W2TiCN2 (space group #187); HSE; calculated band gap: 0.00 eV
VTaN2 (space group #25); GGA-PBE; calculated band gap: 0.00 eV
Mg2SiS4 (space group #227); mBJ; calculated band gap: 2.19 eV
AlBaSiH (space group #156); DFT-LDA; calculated band gap: 0.61 eV
NbVCB (space group #156); GGA-PBEsol; calculated band gap: 0.00 eV
low cristobalite (silicon(IV) oxide); PBE0@PBE; calculated band gap: 8.17 eV [experiment: SiO2 (amorphous, fused silica): band gap 9.0 eV (298 K)]
ZnMgO2 (space group #187), -1% biaxial strain in the (0001) plane; GLLB-SC; calculated band gap: 3.17 eV [experiment: Mg0.5Zn0.5O (alloy): band gap 4.5 eV (film)]
In4P3As (space group #115); HSE06@PBE; calculated band gap: 1.04 eV
Ruddlesden-Popper dibarium stannate, at 4.5 GPa; GGA-PBEsol; calculated band gap: 3.02 eV
Cd2CaP2 (space group #164); PBE0@PBE; calculated band gap: 2.34 eV [experiment: band gap 1.58 eV (powder, photoluminescence)]
Mo (space group Im-3m), at 2.5 GPa; PW91+SOC; calculated band gap: 0.00 eV [experiment: Mo (Im-3m) at ambient pressure: band gap 0 eV (a metal, no gap)]
lithium calcium orthosilicate (Li2CaSiO4) (space group #121); HSE06@PBE; calculated band gap: 7.24 eV
Al2PSb (space group P-4m2); PBEsol0; calculated band gap: 1.87 eV
MoTi (space group #221); rev-vdW-DF2; calculated band gap: 0.00 eV
trilithium arsenide (Li3As) (space group #225), on the lattice of Li3Sb; rSCAN; calculated band gap: 1.34 eV
Ti3Sb (space group P63/mmc); LDA (VWN); calculated band gap: 0.00 eV [experiment: Ti3Sb (Pm-3n): band gap 0 eV (a metal, no gap)]
β-H2CdO2, -2.4% biaxial strain in the (0001) plane, other dimensions held; GW (G0W0@PBE); calculated band gap: 3.46 eV [experiment: H2CdO2 (P-3m1): band gap 4.45 eV (nanostructure, 40 nm, optical absorption)]
rosiaite-type calcium metaantimonate; GW (G0W0@PBE); calculated band gap: 4.87 eV [experiment: band gap 3.6 eV (layered structure)]
cubic tantalum(IV) carbide, at 8 GPa; revTPSS; calculated band gap: 0.00 eV
GaScN2 (space group #156); GW (G0W0@PBEsol); calculated band gap: 3.11 eV
Rb2ClF (space group P4/mmm); GGA-PBE; calculated band gap: 4.63 eV
antifluorite Li2Te (space group Fm-3m), at 1.5 GPa; GW (G0W0@PBE); calculated band gap: 3.54 eV
boron nitride (BN) (space group #216); DFT-LDA; calculated band gap: 4.44 eV [experiment: band gap 6.4 eV (cubic)]
GeSi3 (space group #160); r²SCAN; calculated band gap: 0.73 eV
cubic cadmium difluoride, at 6 GPa; PBE0@PBE; calculated band gap: 6.08 eV [experiment: CdF2 (Fm-3m) at ambient pressure: band gap 8.0 eV (approximate)]
aluminium nitride (AlN), +1.2% uniaxial strain along [1-100]; GW (G0W0@PBE); calculated band gap: 5.68 eV [experiment: unstrained AlN (hexagonal, P63mc): band gap 6.0 eV]
InScN2 (space group P3m1); DFT-LDA; calculated band gap: 1.60 eV
gallium(III) antimonide (GaSb), +2.25% uniaxial strain along [111], other dimensions held; AM05; calculated band gap: 0.00 eV [experiment: unstrained GaSb (zincblende, F-43m): band gap 0.73 eV (300 K)]
rock-salt baria (space group #225); GW (G0W0@PBE); calculated band gap: 3.12 eV [experiment: band gap 3.98 eV (NaCl structure, 2 K, direct, at X)]
thallium indium sulfide (TlInS2) (space group #140); HSE06@PBE; calculated band gap: 1.26 eV [experiment: TlInS2 (C2/c): band gap 2.2 eV (indirect)]
GaScYN3 (space group #156); GGA-PBE; calculated band gap: 0.80 eV
cubic aluminum monophosphide; HSE06@PBE; calculated band gap: 2.31 eV [experiment: band gap 2.49 eV (zincblende, 0 K, indirect)]